Calculated properties

Measurements on unstrained C (Fd-3m) find a smallest direct gap of 7.3 eV (ultraviolet reflectance with Kramers-Kronig analysis). HSE06+D4 predicts that cubic diamond (carbon) (-1.5% (001) biaxial strain, out-of-plane dimension fixed) has a theoretical Eg^dir of 6.908 eV. GGA-PBEsol predicts that ordered AlAs0.5Sb0.5 [P-4m2, #115] has a theoretical Eg^dir of 0.640 eV. Experimentally, ZnSe (P63mc) has a band gap of 2.8 eV (wurtzite, 0 K, direct). GGA-PBE gives wurtzite zinc selenide a theoretical Eg^dir of 1.177 eV. RPBE gives ordered In1.5Ga0.5O3 [R3, #146] (+1.2% axial strain in the [0001] direction) a theoretical Eg^dir of 1.339 eV. Experimentally, HfO2 (phase not stated) has a smallest direct gap of 5.9 eV. B3LYP gives HfO2 [P3121] a theoretical Eg^dir of 6.329 eV. r²SCANh gives ordered Al0.75In0.25N [Cmmm, #65] a theoretical Eg^dir of 4.914 eV. HSE06@PBE predicts that the potassium bismuth telluride KBiTe2 [R-3m, #166] has a theoretical Eg^dir of 1.782 eV. GW (G₀W₀@PBE) predicts that ordered Hf0.5Zr0.5O2 [Pc, #7] (ε = +2.4% along [010], all other strain components zero) has a theoretical Eg^dir of 5.815 eV. HSE06@PBE predicts that LiSbO2 [P4mm, #99] (-1.6% axial strain in the [110] direction) (remark: doubtful: the step to a band edge, which was taken from another method's bands, may not hold here) has a theoretical Eg^dir of 2.324 eV. GGA-PBEsol gives an atomically thin sheet of WSSe (uniaxial ΔL/L0 = +2% along the in-plane direction orthogonal to a shortest lattice vector) a theoretical Eg^dir of 1.618 eV. r²SCAN gives cubic perovskite yttrium orthoaluminate [Pm-3m, #221] (5 GPa) a theoretical Eg^dir of 4.061 eV. PBEsol+D3(BJ)+SOC gives CuAu-ordered Al0.5Ga0.5As [P-4m2, #115] (-1% axial strain in the [100] direction) a theoretical Eg^dir of 1.101 eV. vdW-DF gives the sodium platinum hydride Na2PtH6 [Fm-3m, #225] a theoretical Eg^dir of 4.445 eV. Experimentally, unstrained ZrO2 (monoclinic, P21/c) has a smallest direct gap of 5.3 eV (electron energy loss spectroscopy). HSE06@PBE predicts that polar orthorhombic zirconium dioxide (+1.2% axial strain in the [100] direction) has a theoretical Eg^dir of 6.023 eV. GGA-PBE predicts that ordered Sc0.5Ga0.5N [P3m1, #156] (5 GPa) has a theoretical Eg^dir of 2.232 eV. GGA-PBEsol gives Pb2SnTiO6 [P4/mmm] a theoretical Eg^dir of 2.292 eV. HSE03 gives layered LCO [R-3m, #166] a theoretical Eg^dir of 3.991 eV. GGA-PBE predicts that Sn2GeSiO8 [Cmm2, #35] (-1.5% equibiaxial strain in (010)) has a theoretical Eg^dir of 1.494 eV. PBE+D3(BJ) predicts that the cadmium tin zinc oxide Cd2SnZnO4 [Amm2, #38] (6 GPa) (remark: doubtful: the gap is so narrow that the bands may be crossed or inverted) has a theoretical Eg^dir of 1.624 eV. HSE predicts that MgPb2TeO6 [Fm-3m, #225] has a theoretical Eg^dir of 4.003 eV. PBE0@PBE gives an atomically thin sheet of HfSn3Se6S2 (-0.75% in-plane biaxial strain) a theoretical Eg^dir of 1.598 eV. In the lab, ZnSe0.5Te0.5 (alloy, F-43m) shows a band gap of 2.12 eV. GW (G₀W₀@PBE) gives ordered ZnSe0.5Te0.5 [P3m1, #156] a theoretical Eg^dir of 1.194 eV. In the lab, SiO2 (P42/mnm) shows an optical gap of 8.75 eV (single crystal, 290 K, optical absorption threshold). B3LYP predicts that β-cristobalite silica [Fd-3m, #227] has a theoretical Eg^dir of 7.336 eV. GLLB-SC predicts that SiMoN2F4 [Amm2, #38] (using the GeMoN2F4 cell parameters) has a theoretical Eg^dir of 3.974 eV. HSEsol gives RbBa4Sb3O [I4/mcm, #140] (using the KBa4Sb3O cell parameters) a theoretical Eg^dir of 1.645 eV. As measured, TiO2 (rutile, P42/mnm) at ambient pressure has a smallest direct gap of 3.2 eV. GW (G₀W₀@PBE) predicts that rutile (titanium dioxide) (12 GPa) has a theoretical Eg^dir of 3.271 eV. GGA-PBE predicts that Al3As2Sb [I-4m2, #119] has a theoretical Eg^dir of 1.179 eV. GGA-PBE predicts that the magnesium zinc oxide Mg2ZnO3 [P-6m2, #187] (+2.4% axial strain in the [1-100] direction) has a theoretical Eg^dir of 2.266 eV. GGA-PBEsol predicts that ordered Ge0.5Si0.5O2 [I4_1md, #109] (+1% (001) biaxial strain, out-of-plane dimension fixed) has a theoretical Eg^dir of 2.794 eV. PBE0+D3(BJ) predicts that α-magnesium hydride [P4_2/mnm, #136] has a theoretical Eg^dir of 6.521 eV. GW (G₀W₀@PBE) gives ZrSiO4 (zirconium silicate) [Cmmm, #65] (using the TiSiO4 cell parameters) a theoretical Eg^dir of 3.061 eV. PBE0 gives GeSi2O6 [C222] (at 3 GPa) a theoretical Eg^dir of 7.253 eV.